{"compound": "CoAu2Cu", "space_group": "C2/m", "system": "+1% biaxial strain in the (100) plane", "method": "revPBE", "net magnetic moment μ [μ_B/atom]": 0.43}
{"compound": "hexagonal LaFe5", "space_group": "P6/mmm", "method": "vdW-DF-C09", "net magnetic moment μ [μ_B/atom]": 1.57}
{"compound": "monoclinic cuprous chromite (CuCrO2)", "space_group": "C2/m", "system": "-0.5% (001) biaxial strain", "method": "HSE06", "net magnetic moment μ [μ_B/atom]": 0.00}
{"compound": "rhombohedral Mn3SnC", "space_group": "R-3m", "expt.": "Mn3SnC (cubic antiperovskite, Pm-3m): saturation moment per atom = 0.234 μB (powder, 5 K, SQUID magnetization)", "method": "HSEsol", "net magnetic moment μ [μ_B/atom]": 0.05}
{"compound": "cubic Fe3GaB", "space_group": "Pm-3m", "system": "FM state", "method": "WC", "net magnetic moment μ [μ_B/atom]": 0.81}
{"compound": "cubic CoCu", "space_group": "Pm-3m", "method": "SCAN", "net magnetic moment μ [μ_B/atom]": 0.90}
{"compound": "rhombohedral Bi2FeAlO6", "space_group": "R3", "system": "+3% biaxial strain parallel to (0001), zero out-of-plane strain", "method": "mBJ", "remark": "not the ground state", "net magnetic moment μ [μ_B/atom]": 0.50}
{"compound": "monoclinic Bi4MnGa7O18", "space_group": "P2", "method": "PBE+U", "net magnetic moment μ [μ_B/atom]": 0.13}
{"compound": "hexagonal Co3Si", "space_group": "P63/mmc", "system": "FM state", "method": "r2SCAN", "net magnetic moment μ [μ_B/atom]": 0.93}
{"compound": "trigonal Ru2Ir5Co5", "space_group": "P3m1", "system": "-2.25% biaxial strain parallel to (0001), zero out-of-plane strain", "method": "PBEsol", "net magnetic moment μ [μ_B/atom]": 0.54}
{"compound": "rhombohedral TiCr3O6", "space_group": "R3", "system": "uniaxial [1-100] strain of +2%", "method": "PBEsol", "net magnetic moment μ [μ_B/atom]": 0.20}
{"compound": "monoclinic Co4B3", "space_group": "C2/c", "system": "pressure: 7.5 GPa", "method": "r2SCAN", "net magnetic moment μ [μ_B/atom]": 0.46}